| Crystal | Space group | System | Functional | Remark | Atomic volume [Å^3/atom] | experiment |
|---|---|---|---|---|---|---|
| ZrSnO<sub>4</sub> | #65 | -3% biaxial strain in the (010) plane | DFT-PBEsol | - | 12 | - |
| PtSeTe | #156 | at 0.5 GPa | rVV10 | - | 24 | - |
| CdSnO<sub>2</sub> | #99 | - | DFT (LDA) | - | 16 | - |
| CuBiTe<sub>2</sub> | #166 | - | PET-OMAD-S (machine-learned potential) | - | 26 | - |
| h-MgO | #194 | +2.25% uniaxial strain along [0001] | rigid-ion Morse (force field) | - | 11 | unstrained MgO (Fm-3m): volume 9.35 Å³/atom (300 K, diffraction) |
| GeSn2Cu3O6 | Pmm2 | at 6 GPa | PBE+D3(BJ) | - | 12 | - |
| W<sub>5</sub>Mo<sub>2</sub> | #12 | - | MACE-MPA-0 (machine-learned potential) | - | 16 | - |
| Hf2Ti2CN3 | Pmm2 | +1.5% biaxial strain in the (010) plane | DFT-PBE | - | 11 | - |
| spinel ZnIn<sub>2</sub>O<sub>4</sub> | #227 | -1.2% uniaxial strain along [001] | WC | - | 13 | - |
| Pt<sub>2</sub>SSe<sub>3</sub> | #11 | - | GFN1-xTB (tight binding) | doubtful: it relaxed to a cell whose proportions differ from the given one's by over 8% | 19 | - |
| LaCoO3 | R-3c | - | MACE-MPA-0 (machine-learned potential) | - | 12 | LaCoO3 (Pm-3m): volume 11.15 Å³/atom (diffraction) |
| Hf<sub>3</sub>TiO<sub>8</sub> | #10 | at 3 GPa | PET-MAD-S 1.6 (machine-learned potential) | - | 12 | - |
| Ta<sub>2</sub>WCrN<sub>2</sub> | #99 | - | DFT-PBE | - | 12 | - |
| Zr<sub>3</sub>TiO<sub>8</sub> | #38 | - | DFT-PBE | - | 11 | - |
| CrH2 | Fm-3m | - | DFT-PBE | not the ground state | 6 | - |
| GaAlNAs | #160 | - | rev-vdW-DF2 | - | 17 | - |
| monoclinic ZrO<sub>2</sub> | - | -1% uniaxial strain along [001] | rigid-ion Morse (force field) | - | 12 | unstrained ZrO2 (P21/c): volume 11.73 Å³/atom (298 K, diffraction) |
| Sc4RuZnGa2 | R-3m | -0.75% uniaxial strain along [0001] | DFT-PBEsol | - | 17 | - |
| CsBiO<sub>3</sub> | #221 | - | PET-OMat-S (machine-learned potential) | - | 17 | - |
| LiBSe2 | R3m | - | DFT (r2SCAN) | - | 18 | - |
| HgSO<sub>4</sub> | #31 | - | DFT-PBE | doubtful | 14 | volume 12.59 Å³/atom (diffraction) |
| SnGe2SiS5 | Cm | - | PET-OMat-S (machine-learned potential) | - | 23 | - |
| ZrTi3Si3Ge | Pm | - | DFT (r2SCAN) | - | 16 | - |
| Li<sub>3</sub>LaBi<sub>2</sub> | #164 | -1% biaxial strain in the (0001) plane | PET-OMat-S (machine-learned potential) | - | 24 | unstrained Li3LaBi2 (P-3m1): volume 24.06 Å³/atom (200 K, diffraction) |
| Mg<sub>6</sub>Sb<sub>3</sub>As | #166 | - | DFT-PBEsol | - | 27 | - |
| ZrGeO<sub>4</sub> | #65 | at 1.5 GPa | DFT-PBEsol | - | 11 | ZrGeO4 (I41/a) at ambient pressure: volume 10.41 Å³/atom (diffraction) |
| ZrGa2-type TiAl<sub>2</sub> | - | - | EAM (force field) | - | 17 | volume 16.09 Å³/atom (diffraction) |
| Pb<sub>5</sub>C<sub>4</sub>Ge | #160 | - | DFT (LDA) | - | 19 | - |
| AgTaO<sub>3</sub> | #167 | - | DFT (LDA) | - | 12 | AgTaO3 (R3c): volume 12.10 Å³/atom (diffraction) |
| cubic perovskite YAlO<sub>3</sub> | - | at 2 GPa | DFT-PBE | - | 10 | YAlO3 (P63/mmc) at ambient pressure: volume 12.34 Å³/atom (diffraction) |
| HgSbS<sub>2</sub> | #166 | - | DFT-PBE | - | 24 | - |
| HfWCSi | #160 | - | SevenNet-l3i5 (machine-learned potential) | - | 14 | - |